According to PET-OMat-S (machine-learned potential), Cr3Mg4Al4 in Cm has a min. optical phonon freq. at Γ (imag. as negative) of 88.32 cm⁻¹.

At the DFT-r2SCAN level, monoclinic Y₂CoReCSi₂ in Cm, #8 (lattice fixed to that of Y₂CoMnCSi₂) shows an average nearest-neighbor distance of 2.172 Å and a d_avg (Re site to first-shell neighbours) of 1.875 Å.

At the MACE-MPA-0 (machine-learned potential) level, orthorhombic ordered Mo₀.₅W₀.₅Co₂Ni in Cmmm, #65 (+1.2% equibiaxial strain in (010)) shows a mean atomic volume of 11.8 Å3/atom.

According to HSE06+D3, tetragonal CO₂ in P4₂/mnm, #136 has a unit-cell parameter c of 4.818 Å, a calculated density of 1.613 g/cc and an average nearest-neighbor distance of 1.162 Å. Measurements on CO2 (solid, Pa-3) find a density of 1.565 g/cm³ (193 K).

At the AM05 level, Sc6Se5 in C2/m shows a DOS near EF (about ±0.4 eV) of 0.582 states/eV per atom.

At the MACE-MPA-0 (machine-learned potential) level, hexagonal Y₂TiAu₆ in P6/mmm, #191 (remark: without LO-TO splitting) shows a top zone-centre optical mode of 164 cm⁻¹.

At the DFT-HSE06 level, Sc4As3S in Cmmm (on the lattice of Sc4P3S) shows a calculated band gap of 0.00 eV.

According to DFT-PBEsol, monoclinic Co₄NiPt₄Cu in Cm, #8 (at 4.5 gigapascals) has a mean atomic volume of 12.4 Å3/atom.

At the DFT-HSE06 level, Hf4ZrSe5Te5 in P3m1 shows a DOS near EF (about ±0.4 eV) of 0.141 states/eV per atom.

At the revTPSS level, V2MoO6 in P-31m shows a DOS near EF (about ±0.2 eV) of 0.299 states/eV per atom, a spin polarization near the Fermi level of 88.99 % and a largest single-site spin moment (m_max) of 1.392 μ_B.

At the MS2 level, trigonal WPt₂S₄Se₂ in P3m1, #156 (remark: doubtful: it includes the strain energy of another functional's geometry) shows a formation energy per atom of -0.31 eV per atom.

According to DFT-PBEsol, monoclinic ZnTa₂O₆ in C2, #5 (+2.4% equibiaxial strain in (001)) has a mean atomic volume of 12.7 Å3/atom. In the lab, unstrained ZnTa2O6 (Pbcn) shows a volume of 11.32 Å³/atom (diffraction).

According to CHGNet 0.3.0 (machine-learned potential), LaAuO2 in Pnnm (+1% biaxial strain in the (010) plane) has a mean atomic volume of 18.3 Å3/atom.

According to GFN1-xTB (tight binding), orthorhombic ordered In₀.₂Al₀.₈P₀.₈Sb₀.₂ in Imm2, #44 (remark: without LO-TO splitting) has a top zone-centre optical mode of 414 cm⁻¹.

According to OFR2, monoclinic Y₄AuAsSe₂ in P2/m, #10 (remark: doubtful: it includes the strain energy of another functional's geometry) has a formation energy per atom of -1.60 eV per atom.

At the SCAN level, monoclinic ordered InBr₀.₈I₀.₂ in C2/m, #12 (remark: doubtful) shows a harmonic mean of the directional hole effective masses of 0.319 m_0.